Calculated properties

cubic Ni4TiGeO8 (No. 216); mBJ (remark: not the ground state); net moment: 0.57 μB/atom
hcp Hf (No. 194); DFT (r2SCAN); volume: 22.2 Å³/atom; vs experimental value: volume 22.38 Å³/atom (diffraction)
orthorhombic Re3Co5 (No. 25), -2.4% equibiaxial strain in (010); DFT-PBEsol (remark: doubtful); energy relative to the unstrained cell: 27.64 meV/atom
trigonal ZrTe2 (No. 164), -0.75% equibiaxial strain in (0001); DFT (LDA); density of states within about 0.2 eV of the Fermi level: 0.343 states/eV per atom; mean Fermi velocity: 5.756 10⁵ m/s; energy relative to the unstrained cell: 1.015 meV/atom; mean in-plane stress, positive in tension: -0.717 GPa
trigonal InGa2Al3Sb6 (No. 157); DFT-PBE; volume: 30.9 Å³/atom
orthorhombic Al4P2AsSb (No. 25), -3% equibiaxial strain in (010); DFT (LDA) (remark: doubtful: the gap is so narrow that the bands may be crossed or inverted); calculated smallest direct gap: 0.139 eV
cubic NaMoN3 (No. 221); DFT (LDA); bulk modulus: 202 GPa
cubic Ni2Si (No. 225); DFT (r2SCAN); volume: 12.1 Å³/atom; vs experimental value: Ni2Si (P63/mmc): volume 10.51 Å³/atom (diffraction)
trigonal Pb4Nb2O9 (No. 164); DFT-PBE; volume: 16.4 Å³/atom
In2Ga4Se3S3, isolated sheet, uniaxial Δa/a0 = +6%, with a the shortest lattice vector; HSE06@PBE (remark: doubtful); electron affinity: 4.11 eV
CsCl-type TiCu; PET-OMAD-S (machine-learned potential); shear modulus (Hill average): 19.88 GPa; Young's modulus (Hill average): 56.75 GPa; elastic constant C11: 131.3 GPa; elastic constant C12: 130.3 GPa; elastic constant C44: 64.06 GPa; Poisson's ratio (Hill average): 0.428; vs experimental value: TiCu (amorphous): Young's modulus 98.6 GPa (metallic glass), Poisson's ratio 0.36 (293 K)
Rb2ZnNiCl6 (P-3m1); DFT (r2SCAN); calculated band gap: 2.46 eV
hexagonal Ge3C (No. 186), +0.75% equibiaxial strain in (0001); DFT-PBE; strain normal to the (0001) plane: -0.289 %
AgCuAl4 (Cmmm); DFT-PBE; density of states within about 0.2 eV of the Fermi level: 0.309 states/eV per atom
CdHgZnSe3 (P3m1); PET-OMat-S (machine-learned potential); bulk modulus: 46 GPa
orthorhombic In3AlP3Sb (No. 25); DFT-PBEsol; energy of formation: -0.20 eV/atom